DFT results

Crystal  Symmetry  Functional  Calculated Eg [eV]  lab value
gamma-GaSe  R3m  r2SCANh  1.97  band gap = 2.0 eV
Ba2NiAs2  I4/mmm  PBEsol+DMFT  0.00  -